At the evGW@r2SCAN level, chalcopyrite CuGaS2 (I-42d) shows a calculated lowest direct band-gap energy E_dir of 1.919 eV. When it is measured, the band gap is 2.4 eV (chalcopyrite, 300 K).

At the DFT-r2SCAN level, ordered Mo0.5W0.5N2 (Pmm2, no. 25) shows a maximum phonon frequency at Γ (simulation cell) of 1086 cm^-1 and a mixing energy relative to MoN2 and WN2 in the P-6m2 structure of -1.708 meV per atom.

At the DFT-r2SCAN level, ordered Al1.5Ga0.5SiO5 (Pnn2, no. 34) shows a static k value of 7.7.

According to DFT-HSE06, AuI2Rb3 (I4/mmm, no. 139) (remark: doubtful) has a hole conductivity effective mass (directional harmonic mean) of 1.901 m₀.

According to DFT-r2SCAN, GeSi4Sn (P3m1, no. 156) (remark: without LO-TO splitting) has a top zone-centre optical mode of 480 cm^-1.

At the r2SCAN+D3(BJ)-ATM level, IrNb2Ru5 (Amm2, no. 38) shows a formation enthalpy of -0.24 eV/atom.

According to DFT-HSE06, NbV5 (P-3m1, no. 164) has a formation enthalpy of 0.04 eV/atom.

According to r2SCAN+D3(BJ), P3S2SbSe4 (Cm, no. 8) has a formation enthalpy of -0.08 eV/atom.

According to DFT-r2SCAN, CuLaSn (F-43m, no. 216) has a near-Fermi-level density of states (DOS, window half-width ≈ 0.2 eV) of 0.088 states/eV per atom, a Hill-averaged shear modulus GH of 35.23 GPa, an isotropic Young's modulus in the Voigt–Reuss–Hill (VRH) scheme of 90.51 GPa, a c11 of 149.3 GPa, a c12 of 30.34 GPa and a c44 of 24.46 GPa.

According to PET-OMat-S (machine-learned potential), NaGeP (P63mc) has a volume of 22.2 Å³ per atom.

At the DFT-HSE06 level, F6InNaSn (P312, no. 149) (under biaxial strain of -0.5% in the (0001) plane) shows a lattice strain perpendicular to the (0001) planes of 0.605 %.

At the DFT-HSE06 level, ORb6Te2 (Fm-3m, no. 225) shows a calculated band gap of 2.09 eV.

At the MACE-MPA-0 (machine-learned potential) level, CFeMgNi2 (P4/mmm, no. 123) ([100] axis strained uniaxially by -0.5%) (remark: without LO-TO splitting) shows a top zone-centre optical mode of 539 cm^-1.

According to bond-order (force field), zinc telluride (ZnTe) (P6422, no. 181) (under biaxial strain of -1.2% in the (11-20) plane) (remark: doubtful: it relaxed to a cell whose proportions differ from the given one's by over 8%) has an E_strain of 2.341 meV per atom and a ⟨σ∥⟩ (tension positive) of -1.270 GPa.

According to DFT-r2SCAN, Mn3Nb2Ta (P4/mmm, no. 123) has a volume of 14.2 Å³ per atom.

According to DFT-PBEsol, Li2BaSe2 (P-3m1) has a c13 of 24.18 GPa, a c33 of 75.22 GPa, a c44 of 26.77 GPa, a Poisson's ratio (Voigt–Reuss–Hill average) of 0.235, a polycrystalline longitudinal sound velocity of 4.019 km s⁻¹ and a speed of sound (shear waves, polycrystal) of 2.364 km s⁻¹.

According to PBEsol+DMFT, Mo5NbW2 (I4/mmm, no. 139) has a long-time d-shell moment in the paramagnet (maximum over sites) of 0.046 μ_B, a largest instantaneous d-electron local moment of 1.749 μ_B and a quasiparticle mass enhancement factor m*/mb of 1.075.

At the DFT-r2SCAN level, SiGeO4 (Cc) (-0.8% biaxial strain in the (001) plane) (remark: doubtful: two programs disagree under PBEsol) shows a nearest-neighbor distance averaged over all atoms of 1.638 angstrom.

At the DFT-PBEsol level, ordered Mg0.25Zn0.75Se0.75Te0.25 (Pmm2, no. 25) (remark: doubtful) shows a static k value of 9.9.

According to r2SCAN+rVV10, Lu2NiZn (Amm2, no. 38) has a near-Fermi-level density of states (DOS, window half-width ≈ 0.2 eV) of 0.726 states/eV per atom and an average Fermi velocity of 3.508 10⁵ m/s.

At the rVV10 level, S2Se2Sn3Te2 (P3m1, no. 156) (at the lattice parameters of Pt3S2Se2Te2) shows a lowest optical phonon frequency at Γ (imaginary shown as negative) of 38.86 cm^-1.

According to r2SCAN+SOC, chromium monocarbide (CrC) (Fm-3m, no. 225) (under biaxial strain of -1.6% in the (110) plane) has a net magnetic moment μ of 0.93 Bohr magnetons per atom.

At the DFT-HSE06 level, B20 ruthenium monosilicide ([001] axis strained uniaxially by +1.5%) shows a calculated band gap of 0.66 eV. As measured, unstrained RuSi (P213) has a band gap of 0.31 eV (activated resistivity).

According to DFT-r2SCAN, Al2B3N5 (R3m, no. 160) (under biaxial strain of -2.25% in the (0001) plane) (remark: without LO-TO splitting) has a top zone-centre optical mode of 1241 cm^-1.